Calculated properties

| compound | space group | case | functional | remark | result | measured |
|---|---|---|---|---|---|---|
| Co3GaAl2In | C2/m | -1.5% biaxial strain in the (001) plane | PET-OMat-S (machine-learned potential) | - | energy relative to the unstrained cell 5.567 meV/atom; mean in-plane stress, positive in tension -4.396 GPa | - |
| Co3PdNi4 | No. 12 | +1% biaxial strain in the (100) plane | GGA-PBEsol | - | net magnetic moment 1.0 μB per atom | - |
| W2Re2S5Te3 | No. 156 | - | WC | doubtful: it includes the strain energy of another functional's geometry | formation energy -0.4 eV per atom | - |
| Mn2Al2Si | No. 164 | - | HSE | doubtful | shear modulus (Hill average) 38.97 GPa; Young's modulus (Hill average) 98.93 GPa; elastic constant C11 143.0 GPa; elastic constant C12 69.33 GPa; elastic constant C13 9.20 GPa; elastic constant C33 182.6 GPa | - |
| PdAuSn6 | No. 148 | - | rSCAN | doubtful: it includes the strain energy of another functional's geometry | formation energy -0.1 eV per atom | - |
| Nb3TaC3 | No. 160 | - | MS-PBEl | - | density of states within about 0.2 eV of the Fermi level 0.378 states/eV per atom | - |
| Pb3ZnS3Se | R3m | - | GGA-PBEsol | - | lattice constant a 4.036 Å; lattice constant c 40.15 Å; density 7.583 g/cm³; mean distance to the nearest neighbour 2.828 Å | - |
| LiSe | No. 64 | - | QSGW | - | calculated band gap 3.1 eV | - |
| KSnAs | No. 186 | -2% biaxial strain in the (10-10) plane | r²SCAN | - | lattice constant c 12.55 Å; density 4.186 g/cm³; mean distance to the nearest neighbour 2.895 Å; shortest distance from Sn to its first shell of neighbours 2.710 Å; longest distance from Sn to its first shell of neighbours 2.738 Å; strain normal to the (10-10) plane 1.180 % | unstrained KSnAs (P63mc): a = 4.103, c = 12.845 Å (diffraction) |
| Na2AgTlF6 | No. 146 | -1% biaxial strain in the (11-20) plane | HSE | - | strain normal to the (11-20) plane 1.043 % | - |
| Ca8Bi3PO2 | No. 38 | - | MACE-MPA-0 (machine-learned potential) | - | bulk modulus 45 GPa | - |
| AgNaIn2Te4 | No. 82 | on the lattice of AgCuIn2Te4 | GGA-PBEsol | - | calculated smallest direct gap 0.942 eV | - |